Computed values

HSE06 hybrid DFT run on cubic ScRhCuZn (F-43m) finished: frequency of the lowest Γ-point optical mode (negative values denote imaginary frequencies) = 117.4 cm^-1
HSE06 hybrid DFT run on tetragonal HfNbPd (P4/nmm), cell parameters taken from HfNbAg finished: calculated VBM–CBM gap = 0.00 eV
PET-OMat-S (machine-learned potential) run on V6CuNi (Pm-3) finished: Hill shear modulus = 80.38 GPa, Hill-averaged Young's modulus = 208.8 GPa, C11 = 331.9 GPa, C12 = 93.89 GPa, C44 = 61.50 GPa, Hill-averaged Poisson ratio = 0.299
GW (G0W0@HSE06) run on triclinic MgBi4O8 (P-1), -2% biaxial strain parallel to (001) finished: calculated VBM–CBM gap = 2.61 eV
N12 run on FrRbK2OI2 (I4mm) finished: calculated Eg^dir = 1.382 eV
AM05 run on BaSrMg (Imma), on the lattice of BaCaMg finished: density of states N(E) averaged over approximately EF ± 0.2 eV = 1.388 states/eV per atom
HISS run on hexagonal TiMoAl (P63/mmc) finished: calculated VBM–CBM gap = 0.00 eV
GAM run on CuAgZnGeS4 (I-4) finished: E_form = -0.33 eV atom⁻¹
HSE06 hybrid DFT run on trigonal GaB2N2P (P3m1) finished: calculated VBM–CBM gap = 0.00 eV
r2SCAN+SOC run on tetragonal SrPtGa3 (I4mm) finished: volume = 20.4 Å³ per atom
DFT (PBEsol) run on monoclinic PbB2SeS3 (C2) finished: polycrystalline longitudinal sound velocity = 4.165 km/s, polycrystalline transverse sound velocity = 2.318 km/s, ΘD (elastic) = 285.9 K
PET-OMat-S (machine-learned potential) run on trigonal CoBi2O6 (P-31m) finished: Hill shear modulus = 39.81 GPa, Hill-averaged Young's modulus = 105.4 GPa, C11 = 207.5 GPa, C12 = 105.4 GPa, C13 = 66.44 GPa, C33 = 97.99 GPa
DFT (PBEsol) run on trigonal VInSbF6 (P3) finished: frequency of the lowest Γ-point optical mode (negative values denote imaginary frequencies) = 68.72 cm^-1
MACE-MPA-0+D3(BJ) (machine-learned potential) run on La2YLuO6 (P21/c) finished: frequency of the lowest Γ-point optical mode (negative values denote imaginary frequencies) = 67.48 cm^-1
r2SCANh run on rhombohedral ordered Mg0.5Zn0.5Se (R-3m) finished: calculated VBM–CBM gap = 1.41 eV
r2SCAN+D3(BJ) run on monoclinic RbAlTe2 (C2/c) finished: calculated VBM–CBM gap = 2.31 eV
DFT (PBEsol) run on tetragonal GaP (gallium phosphide) (I4mm) finished: volume = 17.7 Å³ per atom; vs measured: GaP (F-43m): volume = 20.24 Å³/atom (diffraction)
PBEsol+U+D3(BJ)-ATM run on tetragonal BeMgZn2Te4 (P-42m) finished: polycrystalline longitudinal sound velocity = 3.928 km/s, polycrystalline transverse sound velocity = 2.027 km/s, ΘD (elastic) = 225.7 K
DFT (PBEsol) run on monoclinic AgInTe2O8 (C2/m), (001) in-plane biaxial strain of +3%, no out-of-plane cell relaxation (remark: doubtful: the gap is so narrow that the bands may be crossed or inverted) finished: calculated Eg^dir = 0.257 eV
DFT (PBEsol) run on trigonal Pd2Ga3 (P-3m1) finished: C33 = 223.1 GPa, C44 = 36.98 GPa, Hill-averaged Poisson ratio = 0.345, polycrystalline longitudinal sound velocity = 4.525 km/s, polycrystalline transverse sound velocity = 2.203 km/s, ΘD (elastic) = 292.0 K
SevenNet-l3i5 (machine-learned potential) run on trigonal HfMoSi2C4 (P3m1), -1% biaxial strain parallel to (0001) finished: ΔE vs. the undeformed cell = 3.057 meV/atom, average in-plane stress (σxx + σyy)/2 (tensile > 0) = -3.844 GPa
r2SCAN meta-GGA run on rhombohedral ordered SrS0.5Se0.5 (R3m) finished: ΔE (vs. P4/mmm phase) = 85.89 meV/atom
HSE06+D3 run on N2O (Pnma), at 1 GPa (remark: without LO-TO splitting) finished: highest optical phonon frequency at Γ = 2506 cm^-1
PET-OMAD-S (machine-learned potential) run on Mg2SeTe (P3m1), at 4.5 GPa (remark: without LO-TO splitting) finished: highest optical phonon frequency at Γ = 325 cm^-1